Computed values

When ordered Hf₀.₅Zr₀.₂₅Ti₀.₂₅O₂ (space group Pm, monoclinic) ([001] axis strained uniaxially by -1.2%) is calculated with PBEsol, the longest Zr bond length in the first coordination shell is 2.296 Å and the mean strain normal to the load axis is 0.449 %.

We ran PBE+U on NaMnZrF₇ (space group Cmcm, orthorhombic) and found that its V/N is 15 Å³ per atom.

When Zn8Se7Te (space group R3m) is calculated with Stillinger-Weber (force field) (remark: without LO-TO splitting), the maximum zone-center phonon frequency (no LO-TO splitting) is 332 1/cm.

We ran PBE on Mn₃ZnN (space group Pm3̄m, cubic) (remark: doubtful: it includes the strain energy of another functional's geometry) and found that its formation energy is -0.2 eV/atom.

We ran SevenNet-l3i5 (machine-learned potential) on Pb₂ZrSnO₆ (space group Cm, monoclinic) (remark: without LO-TO splitting) and found that its maximum zone-center phonon frequency (no LO-TO splitting) is 658 1/cm.

When ordered CuAl₀.₅Ga₀.₅O₂ (space group P3̄m1, trigonal) is calculated with PBE, the unit-cell parameter a is 2.951 Å, the c is 11.50 Å, the density ρ is 5.510 g/cm³ and the nearest-neighbor distance averaged over all atoms is 1.902 Å.

Experimentally, CsCu2Cl3 (Cmcm) has a = 9.49, b = 11.88, c = 5.61 Å (diffraction, on the paper's own axes). When CsCu₂Cl₃ (space group Cmcm, orthorhombic) (+0.8% biaxial strain parallel to (001)) is calculated with r2SCAN, the unit-cell parameter a is 9.888 Å, the cell parameter along the b axis is 12.31 Å, the c is 5.228 Å, the density ρ is 3.825 g/cm³, the nearest-neighbor distance averaged over all atoms is 2.512 Å and the minimum distance from Cs to its nearest neighbors is 3.512 Å.

When YZnPO (space group R-3m) is calculated with MACE-MPA-0 (machine-learned potential), the formation energy is -1.9 eV/atom.

When NaCl-type InAs is calculated with PBEsol, the DOS near EF (about ±0.2 eV) is 0.565 states/eV per atom, the average electron speed at the Fermi level is 8.434 10⁵ m/s and the energy relative to the P4/mmm phase is -206.6 meV atom⁻¹.

We ran HSE03 on ordered Sb₂Al₀.₅Ga₀.₅N₃ (space group Cm, monoclinic) and found that its calculated smallest valence-to-conduction band gap at the same k-point is 1.815 eV.

When NbMo3N4 (space group P2/m) is calculated with SCAN, the V/N is 10 Å³ per atom.

We ran TASK on In₂AlPAs₂ (space group Imm2, orthorhombic) (under +3% shear between [010] and [001]) and found that its hole effective mass (harmonic mean over directions) is 0.238 m₀.

When SnPtS₄ (space group P3̄m1, trigonal) (+1% biaxial strain parallel to (0001)) is calculated with r²SCAN+rVV10, the V/N is 21 Å³ per atom.

When Ta (space group Pm3̄n, cubic) is calculated with PBE, the DOS near EF (about ±0.2 eV) is 0.959 states/eV per atom and the energy relative to bcc is 26.27 meV atom⁻¹.

We ran PET-OMat-S (machine-learned potential) on PdNi3Ge2Si2 (space group Pm) (-2% uniaxial strain along [100]) and found that its V/N is 14 Å³ per atom.

When ordered Hf₀.₅Zr₀.₅O₂ (space group P4̄m2, tetragonal) is calculated with PBE, the V/N is 11 Å³ per atom.

When HfRuN₂ (space group P4/mmm, tetragonal) is calculated with PET-OMat-S (machine-learned potential), the single-crystal elastic constant C44 is 86.90 GPa, the VRH Poisson's ratio is 0.298, the longitudinal sound velocity vl (polycrystalline) is 6.009 km/s, the transverse sound velocity vt of the polycrystalline aggregate is 3.223 km/s and the elastic Debye temperature θD is 484.5 K.

When YOs3AlSi (space group P63/mmc) is calculated with MACE-MPA-0 (machine-learned potential), the V/N is 17 Å³ per atom.

We ran MACE-MPA-0 (machine-learned potential) on Ta₂NbCo₉ (space group P4/mmm, tetragonal) (remark: without LO-TO splitting) and found that its maximum zone-center phonon frequency (no LO-TO splitting) is 249 1/cm.

When Pb₅C₄Ge (space group Imm2, orthorhombic) is calculated with PET-MAD-S 1.6 (machine-learned potential), the formation energy is 1.3 eV/atom.

When Ti₃Ta₃Al₂C₄ (space group P3m1, trigonal) is calculated with MACE-MPA-0 (machine-learned potential), the V/N is 13 Å³ per atom.

When ordered In₀.₂Ga₀.₆Al₀.₂P (space group Imm2, orthorhombic) is calculated with SevenNet-0 (machine-learned potential), the lowest optical-branch frequency at the BZ center (negative for an imaginary mode) is 57.04 1/cm.

We ran LDA on NaLiClBr (space group R3m) (at 0.5 GPa) and found that its V/N is 19 Å³ per atom.

In experiments on AlSb (F-43m), the smallest direct gap is 2.22 eV. When wurtzite AlSb (space group P63mc) is calculated with HSE06, the calculated smallest valence-to-conduction band gap at the same k-point is 1.560 eV.